First-principles data

ZnO (F-43m), +1.6% uniaxial strain along [111] | HSE06@PBE | calculated electronic band gap 2.32 eV; vs lab value: unstrained ZnO (zinc blende, F-43m): band gap 3.27 eV
TaVN₂ (tantalum vanadium nitride) (P6̄m2), ordered P6̄m2 structure with 100% unlike-atom pairs | optB88-vdW | cell volume per atom 11.4 Å³ per atom
TaWSe4 (P-6m2), -2% uniaxial strain along [11-20] | PBE+D3(BJ) | calculated electronic band gap 0.00 eV
ZrVO₄ (zirconium vanadium oxide) (Pnna) | PBE+U | E_form -3.17 eV/atom
Pb2 Se1 Te1 (R3m) | PET-OMat-S (machine-learned potential) (remark: doubtful: it relaxed to a cell whose proportions differ from the given one's by over 8%; without LO-TO splitting) | highest phonon wavenumber at q = 0 (without LO–TO splitting) 130 cm^-1
B2 N1 Sb1 (P6̄m2) | MACE-MPA-0 (machine-learned potential) (remark: doubtful: it includes the strain energy of another functional's geometry) | E_form 1.68 eV/atom
F2 Lu1 N2 Sb1 (P4̄m2) | PBE0@PBE | calculated E_g (direct) 2.268 eV
Cu-Co-Ni compound CuCoNi₂ (F4̄3m) | DFT (LDA) (remark: doubtful: it includes the strain energy of another functional's geometry) | E_form 0.20 eV/atom
InGaAlP₃ (indium gallium aluminum phosphide) (P3m1), +3% equibiaxial strain in (0001), other strain components zero | DFT-PBEsol (remark: doubtful) | average ε_∞ 10.62
PbCaTi₂O₆ (lead calcium titanium oxide) (P4/mmm), under an applied pressure of 3 GPa | r²SCAN+rVV10 | calculated electronic band gap 2.38 eV
1T-SnSe2 (P-3m1) | rev-vdW-DF2 | bulk modulus K 32 GPa
Ni-Sn-In compound Ni₃Sn₃In (Cm) | vdW-DF2 | cell volume per atom 21.0 Å³ per atom
digallium trisulfide (R3̄c), +3.6% (0001) biaxial strain | CHGNet 0.3.0 (machine-learned potential) (remark: without LO-TO splitting) | highest phonon wavenumber at q = 0 (without LO–TO splitting) 336 cm^-1; vs lab value: unstrained Ga2S3 (Cc): highest zone-centre phonon 411 cm⁻¹ (powder, infrared spectroscopy)
alpha-chromium sesquioxide, +2% equibiaxial strain in (101̄0), other strain components zero | WC | largest on-site spin moment 2.688 μB; vs lab value: unstrained Cr2O3 (corundum, R-3c): ordered moment 2.8 μB (for Cr, neutron diffraction)
Nb1 S8 Sb2 Ta1, free-standing 2D crystal, under an in-plane biaxial strain of -0.5% | DFT-PBE | work function φ 5.58 eV
V₃O₄ (vanadium oxide) (Fd3̄m), -2.4% (001) biaxial strain | DFT-PBEsol | theoretical density 4.969 g/cc | mean NN distance 1.948 Å | longest V bond length in the first coordination shell 2.053 Å | out-of-plane strain normal to (001) 6.363 %
Ge1 Mg2 O6 Si1 (Cc), [100], [010] shear strain component = +3% | RPBE | direction-averaged hole mass m_h (harmonic mean) 3.810 m_0
Cs₂HgSe (cesium mercury selenide) (Fm3̄m) | DFT-r2SCAN | Poisson's ratio ν_H in the Hill approximation 0.281 | longitudinal acoustic velocity (polycrystalline average) 2.166 km s⁻¹ | polycrystalline shear wave velocity 1.195 km s⁻¹ | Θ_D (elastic) 115.7 K
LaCrGe₃ (lanthanum chromium germanide) (P6₃/mmc), +3% equibiaxial strain in (112̄0), other strain components zero | DFT-PBE | calculated electronic band gap 0.00 eV; vs lab value: unstrained LaCrGe3 (hexagonal, P63/mmc): band gap 0 eV (metallic, no gap)
S1 Se1 Zn2 (R3m) | PBE+D3 (remark: doubtful: it includes the strain energy of another functional's geometry) | total energy with respect to the P3m1 structure -1.06 meV per atom
germanium antimonide (Fm3̄m), +3% equibiaxial strain in (001), other strain components zero | RPBE+SOC (remark: doubtful: it includes the strain energy of another functional's geometry) | ΔE vs. the undeformed cell 5.929 meV per atom
tungsten(IV) sulfide, free-standing 2D crystal, uniaxial strain of +6% parallel to the shortest primitive vector, no Poisson relaxation | MACE-MPA-0 (machine-learned potential) | ΔE vs. the undeformed cell 30.37 meV per atom | uniaxial stress (tension positive) 4.907 N/m
thortveitite-type indium pyrosilicate, uniaxial strain ε = +1.2% along [100] | PBE+D3 (remark: doubtful) | direction-averaged hole mass m_h (harmonic mean) 3.108 m_0
Ge2 Si1 Sn3 (Cm) | DFT-PBEsol | cell volume per atom 27.9 Å³ per atom
GaAl2P3 (P3m1) | DFT-PBEsol | cell volume per atom 20.3 Å³ per atom
AlSbFe2O6 (R3) | DFT-PBEsol | largest on-site spin moment 3.590 μB
ScPb₂NbO₆ (scandium lead niobium oxide) (Amm2) | LAK | E_form -2.61 eV/atom
CuAu-ordered GaAlAs₂ | PBEsol+D3 | CBM effective mass 0.06 m_0
Ni-In-Al compound Ni₄In₃Al₃ (P2/m), uniaxial strain ε = -1.2% along [100] | DFT-PBE (remark: doubtful) | ΔE vs. the undeformed cell 1.460 meV per atom
ZrTaC₂ (zirconium tantalum carbide) (P4/mmm) | DFT (LDA) | calculated electronic band gap 0.00 eV
Ca3 O8 P2 (R3̄m) | DFT-PBEsol | cell volume per atom 11.3 Å³ per atom; vs lab value: volume 11.42 Å³/atom (diffraction)
Li-Rh-Pt-Bi compound LiRhPtBi (F4̄3m), fixed LiRhCuBi cell | DFT-PBEsol | mean NN distance 2.738 Å | avg. NN distance at the Pt site (8 neighbors) 2.738 Å